Simulation summary

According to PBEsol, Ag$_{3}$VO$_{4}$ (silver orthovanadate) (C2/c) has a heat of formation of -1.11 eV atom⁻¹.
According to PBEsol, the (100) surface of Ni2GeSi (Pmn21) (8.4 Å film) has a DOS within ~0.2 eV of E$_{F}$ of 0.470 states/eV per atom.
At the PBE+D3 level, an atomically thin sheet of InBiSe$_{3}$ (P2$_{1}$/m) (1L) shows a calculated direct gap E$_{g}$,dir of 0.660 eV.
According to EAM (force field), the (11$\bar{2}$0) face of AlCuAg$_{2}$ (P3m1) (4.2 Å slab) has an E$_{surf}$ of 1.27 J m-2.
At the PBEsol level, ordered PtS₀.₅Se₀.₅Te (No. 156) (remark: without LO-TO splitting) shows a highest phonon wavenumber at q = 0 (without LO–TO splitting) of 264 cm-1.
As measured, bulk LaPd2Ge2 (I4/mmm) has a band gap of 0 eV (a metal, no gap). According to r²SCAN+rVV10, the (100) surface of LaPd2Ge2 (I4/mmm) (8.7 Å film) has a calculated bandgap energy of 0.00 eV.
At the SevenNet-l3i5 (machine-learned potential) level, the (010) face of NiPtRu$_{2}$ (C2/m) (5.4 Å slab) shows an E$_{surf}$ of 2.16 J m-2.
At the PBE level, a Ti substitutional on Sc (TiSc) in ZnScSi (P$\bar{6}$m2) (8.33% Ti substitution) shows a DOS within ~0.4 eV of E$_{F}$ of 0.419 states/eV per atom.